HSE06 run on Sr2Ag(001) slab in C2/m, 7.5 Å thick finished: work function = 2.57 eV
HSE12s+SOC run on ZrMo4, (100)-oriented film, film thickness ~7 Å, {210}-oriented with respect to the parent cubic axes finished: density of states within about 0.2 eV of the Fermi level = 0.704 states/eV per atom
HSE06 run on Nb2O3 in R-3 finished: lattice constant a = 8.030 Å, lattice constant c = 14.46 Å, density = 5.770 g/cm³, mean distance to the nearest neighbour = 2.009 Å, mean distance from Nb to its 5 nearest neighbours = 2.106 Å
r2SCAN run on ordered CuTa0.5Nb1.5Sb3 in Fmm2 finished: density of states within about 0.4 eV of the Fermi level = 0.539 states/eV per atom, energy of mixing from CuNb2Sb3 and CuTa2Sb3 in the P-4m2 structure = -0.953 meV/atom
HSE06 run on Cs2AgCuBr6(100) slab in I4/mmm, 7.4 Å thick finished: surface energy = 0.10 J/m²
r2SCAN run on Ta2NbW3Al2 in C2 finished: volume = 16.3 Å³ per atom
r2SCAN+D3(BJ)-ATM run on high-temperature hexagonal barium aluminate, Zr substituting for Al (Zr_Al), on 1 of 12 sublattice sites finished: substitution energy = 1.80 eV
rev-vdW-DF2 run on Cs2TaBr6 in Fm-3m, neutral Cs vacancy, 36-atom cell, from the pure elements (remark: doubtful: it includes the strain energy of another functional's geometry) finished: formation energy = 2.79 eV
PBEsol run on AgCrTiS4 in P2/m, Ni substituting for Cr, 1 in 4 (remark: doubtful: the moment doesn't fit the electron count, so bands are partly filled on this k-mesh) finished: net spin moment of the cell = 9.355 μB, largest spin moment on one atom = 2.514 μB
HSE06 run on ordered Ta2W0.5Mo0.5(110) slab in P4/mmm, 6.8 Å thick finished: density of states within about 0.2 eV of the Fermi level = 0.843 states/eV per atom
PBEsol run on Ni3AuZn2(110) slab in P4/mmm, 7.9 Å thick finished: surface energy = 1.70 J/m²
LDA run on ordered GaSe0.625S0.375 in P3m1, Ge substituting for Ga (Ge_Ga) (site 2 of 8), on 1 of 24 sublattice sites (remark: doubtful: it includes the strain energy of another functional's geometry) finished: substitution energy = 1.78 eV
MACE-MPA-0 (machine-learned potential) run on NbMoSe2Te2 in P-6m2, Fe substituting for Nb (Fe_Nb), on 1 of 4 sublattice sites (remark: doubtful: it includes the strain energy of another functional's geometry) finished: substitution energy = 2.58 eV
PBEsol run on ordered In0.6Al0.4P0.8As0.2(100) slab in C2, 4.5 Å thick finished: surface energy = 1.03 J/m²
PBEsol run on InGa3Al2As6 in P1, neutral As vacancy (V_As) (site 6 of 6), 24-atom supercell, elemental reference states finished: formation energy = 3.28 eV
HISS run on HfAgZn, (11-20) film, about 9 Å thick, with Au for the outermost Ag finished: density of states within about 0.2 eV of the Fermi level = 0.662 states/eV per atom
MS-PBEl run on Ca4AuAgN2 in Amm2, (010) surface, 8.8 Å film finished: work function = 2.91 eV
PBEsol run on Cu2SiSSe2 in Cmc21 finished: electron effective mass = 0.13 electron masses
sX-LDA run on SnO in P212121 finished: computed band gap = 1.16 eV; vs measured: SnO (P4/nmm): band gap 0.7 eV
PBEsol run on ZrPtSi2 in Cmcm, (001) surface, 9.8 Å film finished: work function = 4.48 eV
r2SCAN run on In2GaTe2Se in I4mm, neutral Te on the Ga site (Te_Ga), supercell of 30 atoms finished: density of states within about 0.4 eV of the Fermi level = 0.385 states/eV per atom
LDA run on Zn6GeO8 in Fm-3m finished: electron effective mass = 0.24 electron masses
HSE06 run on Au4InSn5 in C2/m, Li substituting for Au (Li_Au) (next to 2 In and 4 Sn), on 1 of 20 sublattice sites finished: density of states within about 0.4 eV of the Fermi level = 0.327 states/eV per atom
HSE06 run on Pd5CdP in P4/mmm, Se substituting for P (Se_P), on 1 of 4 sublattice sites finished: substitution energy = 1.15 eV
r2SCAN run on CaYPd4Al2 in P-6m2, La substituting for Y (La_Y), on 1 of 4 sublattice sites finished: lattice constant a = 4.339 Å, lattice constant c = 9.491 Å, mean distance from the doped site to its 8 nearest neighbours = 3.027 Å, change in volume per atom = 1.312 %
LDA run on InGaSSe in C2/m, neutral Ga vacancy, 24-atom cell, from the pure elements (remark: doubtful: it includes the strain energy of another functional's geometry) finished: formation energy = 3.13 eV
HSE06 run on In3Ga2AlN6 in P2, neutral N vacancy (V_N) (next to 2 Ga and 2 In), 24-atom supercell, elemental reference states (remark: doubtful: it includes the strain energy of another functional's geometry) finished: formation energy = 2.63 eV
r2SCAN+SOC run on Zr2Sn(100) slab in Pnma, 11.8 Å thick finished: density of states within about 0.2 eV of the Fermi level = 1.023 states/eV per atom
PBEsol run on Ti2SiSb3 in P-4m2, Cd substituting for Sb (Cd_Sb) (9-fold site), on 1 of 12 sublattice sites (remark: doubtful: the average over energy may be far from the value at the Fermi level itself, and can even change the other way) finished: density of states within about 0.4 eV of the Fermi level = 0.468 states/eV per atom
HISS run on RuNiCuAl2(110) slab in I4mm, 6.3 Å thick finished: computed band gap = 0.00 eV
r2SCAN+D3(BJ) run on Hf2ZrNb2S10 in P3m1, Ta substituting for Nb (Ta_Nb) (site 1 of 2), on 1 of 6 sublattice sites finished: density of states within about 0.4 eV of the Fermi level = 0.305 states/eV per atom
r2SCAN run on Pd3S4 in Fd-3m, neutral native Pd interstitial (Pd_i), S-rich environment, 56 atoms per supercell (remark: doubtful) finished: formation energy = 1.49 eV